{"formula": "CFSr", "sg": "C2/m", "case": "(001) plane strained biaxially by -4.5%, remaining dimensions unchanged", "xc": "SCAN+rVV10", "conduction-band effective mass [m0]": 0.80}
{"formula": "intermetallic WIr7", "sg": "Fm-3m", "xc": "GFN1-xTB (tight binding)", "remark": "without LO-TO splitting", "ω_max(Γ) [1/cm]": 143}
{"formula": "GeO4Ti", "sg": "Cmmm", "xc": "DFT (PBEsol)", "ΔE_f [eV/atom]": -2.46}
{"formula": "AlBiTe (aluminum bismuth telluride)", "sg": "Cmc21", "case": "using the AlBiSe cell parameters", "xc": "vdW-DF2", "density of electronic states g(E) within roughly 0.2 eV on either side of the Fermi level [states/eV per atom]": 0.215}
{"formula": "AsPRb2Si", "sg": "Ima2", "xc": "DFT (PBEsol)", "calculated band-gap energy [eV]": 1.03}
{"formula": "intermetallic Fe9Co2Mn", "sg": "P4/mmm", "xc": "SevenNet-0 (machine-learned potential)", "Voigt–Reuss–Hill shear modulus [GPa]": 42.55, "Young's modulus (Voigt–Reuss–Hill average) [GPa]": 120.5, "elastic constant C11 [GPa]": 373.3, "elastic constant C12 [GPa]": 113.6, "elastic constant C13 [GPa]": 231.8, "elastic constant C33 [GPa]": 255.9}
{"formula": "Mg2HfBiO6 (magnesium hafnium bismuth oxide)", "sg": "R3", "case": "(0001) plane strained biaxially by +2.4%, remaining dimensions unchanged", "xc": "DFT (r2SCAN)", "remark": "doubtful", "elastic strain energy [meV/atom]": 14.63}
{"formula": "simple cubic Sb", "xc": "rSCAN", "density of electronic states g(E) within roughly 0.2 eV on either side of the Fermi level [states/eV per atom]": 0.479, "mean Fermi speed [10⁵ m/s]": 16.04}
{"formula": "BaCuSi2", "sg": "Cmcm", "xc": "hybrid DFT (HSE06)", "volume per atom [Å³ per atom]": 21.4}
{"formula": "PbSSeSr", "sg": "R3m", "xc": "DFT (LDA)", "θ_D from the mean sound velocity [K]": 250.8}
{"formula": "Bi2S3 (bismuth sulfide)", "sg": "Pccn", "case": "+2.4% equibiaxial strain in (001)", "xc": "DFT (PBEsol)", "calculated E_g (direct) [eV]": 1.393, "experiment": "Bi2S3 (Pnma): smallest direct gap = 1.7 eV (electrodeposited film)"}
{"formula": "CI3F", "sg": "Pnma", "xc": "rVV10", "remark": "doubtful", "conduction-band effective mass [m0]": 1.55}
{"formula": "CuAl2-type BMo2", "case": "+0.5% equibiaxial strain in (001)", "xc": "DFT (r2SCAN)", "ε_⊥ (normal to the (001) plane) [%]": -0.418}
{"formula": "intermetallic Mn3Pt7", "sg": "C2/m", "case": "ferromagnetic (010) sheets with alternating magnetization", "xc": "DFT (r2SCAN)", "density of electronic states g(E) within roughly 0.4 eV on either side of the Fermi level [states/eV per atom]": 0.655, "maximum site-projected spin moment [μ_B]": 4.095, "energy relative to the FM-initialized state [meV per Mn atom]": -64.77}
{"formula": "intermetallic FeCo9Pt2", "sg": "P3m1", "xc": "PBEsol+DMFT", "maximum dynamically screened moment of a d shell in the paramagnetic state [μ_B]": 2.028, "max. d-shell μ_inst [μ_B]": 2.509}
{"formula": "S2Se3Te3Ti4", "sg": "Pm", "case": "using the W4S2Te3Se3 cell parameters", "xc": "r²SCAN+rVV10", "average distance from each atom to its closest neighbor [Å]": 2.502, "⟨d_NN⟩ (Ti site, 6-fold coordination) [Å]": 2.580}
{"formula": "ZnGaF5 (zinc gallium fluoride)", "sg": "Immm", "case": "-3% [100] uniaxial strain", "xc": "DFT (r2SCAN)", "conduction-band effective mass [m0]": 0.45}
{"formula": "CdHg2S2Se", "sg": "Cmc21", "xc": "GAM", "volume per atom [Å³ per atom]": 29.2}
{"formula": "Ti3Co3Ge2Si", "sg": "P-62m", "case": "-3% uniaxial strain along [11-20]", "xc": "AM05", "density of electronic states g(E) within roughly 0.2 eV on either side of the Fermi level [states/eV per atom]": 0.742, "maximum site-projected spin moment [μ_B]": 0.001}
{"formula": "ReSTe", "sg": "F-43m", "case": "-1.5% uniaxial strain along [110]", "xc": "PET-OMAD-S (machine-learned potential)", "elastic strain energy [meV/atom]": 1.457, "uniaxial stress (+ tensile, − compressive) [GPa]": -1.567}
{"formula": "Ti4CoHg3", "sg": "P4/mmm", "xc": "DFT (r2SCAN)", "density of electronic states g(E) within roughly 0.2 eV on either side of the Fermi level [states/eV per atom]": 0.581}
{"formula": "intermetallic Hf4Co3Au", "sg": "Pm", "case": "using the Hf4Pt3Au cell parameters", "xc": "r²SCAN+rVV10", "density of electronic states g(E) within roughly 0.2 eV on either side of the Fermi level [states/eV per atom]": 0.802}
{"formula": "intermetallic Nb5W4", "sg": "I4/mmm", "xc": "MACE-MPA-0 (machine-learned potential)", "frequency of the lowest Γ-point optical mode (negative values denote imaginary frequencies) [1/cm]": 102.6}
{"formula": "NiS2 (nickel sulfide)", "sg": "P-3m1", "xc": "r²SCAN+D3(BJ)", "theoretical density [g/cm3]": 4.424, "average distance from each atom to its closest neighbor [Å]": 2.249, "cell length a [Å]": 3.346, "lattice parameter c [Å]": 4.755, "⟨d_NN⟩ (S site, 3-fold coordination) [Å]": 2.249, "experiment": "NiS2 (Pa-3): density = 4.45 g/cm³ (pycnometry)"}
{"formula": "rhombohedral Bi", "sg": "R-3m", "xc": "r²SCAN+rVV10", "remark": "doubtful: the k-mesh, or the interpolation on it, may be too coarse", "density of electronic states g(E) within roughly 0.2 eV on either side of the Fermi level [states/eV per atom]": 0.074}
{"formula": "β-MnNi", "case": "+0.5% equibiaxial strain in (001)", "xc": "DFT (LDA)", "volume per atom [Å³ per atom]": 11.3, "experiment": "unstrained MnNi (Pm-3m): volume = 13.23 Å³/atom (diffraction)"}
{"formula": "intermetallic MnNi2", "sg": "Immm", "xc": "BEEF-vdW", "remark": "not the ground state; doubtful: it relaxed to a cell whose proportions differ from the given one's by over 8%", "ΔE_f [eV/atom]": -0.04}
{"formula": "V3GaN", "sg": "Cmcm", "xc": "DFT (r2SCAN)", "volume per atom [Å³ per atom]": 11.7}
{"formula": "Ba3Ga2Ge2 (barium gallium germanide)", "sg": "Immm", "xc": "DFT (r2SCAN)", "cell length a [Å]": 4.336, "unit-cell edge length b [Å]": 5.086, "lattice parameter c [Å]": 19.80, "theoretical density [g/cm3]": 5.300, "average distance from each atom to its closest neighbor [Å]": 2.947, "d_min(Ge–first shell) [Å]": 2.589}
{"formula": "intermetallic V2CrCu", "sg": "P4/mmm", "xc": "MS-B86bl", "volume per atom [Å³ per atom]": 12.4}
{"formula": "HfFe6Ge6 (hafnium iron germanide)", "sg": "P6/mmm", "case": "-2.4% equibiaxial strain in (10-10)", "xc": "SCAN", "calculated band-gap energy [eV]": 0.00}
{"formula": "PbZn3SSe3", "sg": "Pmm2", "case": "+1.5% uniaxial strain along [010]", "xc": "GLLB-SC", "conduction-band effective mass [m0]": 0.30}